MACE-MPA-0 (machine-learned potential) run on Ga₂Al₂PAs₃ (P3m1) finished: mean atomic volume = 22.9 Å³ per atom
RPA@PBEsol run on Fe3Ni2 (P-3m1) (remark: doubtful: it includes the strain energy of another functional's geometry) finished: E_f = 0.22 eV per atom
HSE06 run on VNi₅ (C2/m) finished: electronic density of states near the Fermi level (within about 0.2 eV) = 0.512 states/eV per atom
r²SCAN run on WCo₄ (I4/m) finished: bulk modulus B0 = 243 GPa
PET-MAD-S 1.6 (machine-learned potential) run on KRbSe₂O₈F₂ (P1) finished: mean atomic volume = 16.1 Å³ per atom
LDA run on Nb5Au3 (P4/mmm) finished: electronic density of states near the Fermi level (within about 0.2 eV) = 0.725 states/eV per atom
r²SCAN run on Mg₂Sc₂Pt₃ (R3̄m) finished: mean atomic volume = 18.5 Å³ per atom
PBEsol run on Hf₂Ge (I4/mcm), [110] axis strained uniaxially by +3% finished: electronic density of states near the Fermi level (within about 0.2 eV) = 0.419 states/eV per atom, uniaxial normal stress (compression negative) = 5.972 GPa
PBEsol run on Co3NiCu2 (P4mm), +0.5% biaxial strain in the (001) plane finished: mean atomic volume = 10.7 Å³ per atom
revTPSS run on TaMoPt₄ (Pmmm) (remark: doubtful: it includes the strain energy of another functional's geometry) finished: E_f = -0.56 eV per atom
r2SCAN+rVV10 run on Ag₂Cu₂Zn (R3̄m) finished: mean atomic volume = 14.2 Å³ per atom
PBEsol run on Rb₂CdPb (Cmcm) finished: GH = 6.55 GPa, Young's modulus (Voigt–Reuss–Hill average) = 16.70 GPa, Poisson's ratio (Hill) = 0.274, isotropic aggregate VP = 2.068 km s⁻¹, polycrystalline transverse sound velocity = 1.154 km s⁻¹, Debye temperature from elastic constants = 110.6 K
EV93 run on Fr8Pd4Bi3Sb (Imm2) finished: electronic density of states near the Fermi level (within about 0.4 eV) = 0.700 states/eV per atom
DD-PBE0 run on SiO₂ (P2₁/c) finished: calculated minimum direct band gap = 9.991 eV [experiment: SiO2 (P42/mnm): optical gap = 8.75 eV (single crystal, 290 K, optical absorption threshold)]
r²SCAN run on In₃Ga₂As₂Sb₃ (C2) finished: E_f = -0.30 eV per atom
EAM (force field) run on Mo4Ag (I4/m) finished: mean atomic volume = 16.2 Å³ per atom
MACE-MPA-0 (machine-learned potential) run on PdAgCuO₄ (Imma) finished: mean atomic volume = 12.4 Å³ per atom
rev-vdW-DF2 run on MoPt₂Se₅Te (Cm), [010] axis strained uniaxially by +0.75% finished: ΔE vs. the undeformed cell = 0.371 meV atom⁻¹, uniaxial normal stress (compression negative) = 0.724 GPa
MACE-MPA-0 (machine-learned potential) run on Ta₃Ni₄Cu (Pmmm) finished: GH = 59.53 GPa, Young's modulus (Voigt–Reuss–Hill average) = 161.7 GPa, Poisson's ratio (Hill) = 0.358, isotropic aggregate VP = 4.573 km s⁻¹, polycrystalline transverse sound velocity = 2.152 km s⁻¹, Debye temperature from elastic constants = 302.2 K
GW (G0W0 from PBEsol) run on LiAgAl₂Sn₂Se₈ (Imm2), uniaxially strained by +1.5% along [001], zero transverse strain finished: strong-absorption edge at α = 10 × 10⁴ cm⁻¹ = 2.654 eV, reflectance at 589 nm = 24.63 %, n(589 nm) = 2.922, 589 nm extinction coefficient = 0.353, n(193 nm) = 2.044, 193 nm extinction coefficient = 2.287
PBEsol run on Cu₂HfTe₃ (C2/m), uniaxially strained by -3.6% along [100], zero transverse strain finished: ΔE vs. the undeformed cell = 10.26 meV atom⁻¹, uniaxial normal stress (compression negative) = -3.885 GPa
evGW@r2SCAN run on InGaAl₈As₄P₆ (Pm), +1.5% (001) biaxial strain, out-of-plane dimension fixed finished: calculated bandgap = 2.19 eV
TM run on C₂H₁₂Ga₂N₂ (P2₁/c), under an applied pressure of 8 GPa finished: harmonic mean of the directional hole effective masses = 1.459 m0
HSE06 run on BaMgAg₂V₂O₈ (P3̄), [0001] axis strained uniaxially by +1.6% finished: mean atomic volume = 13.8 Å³ per atom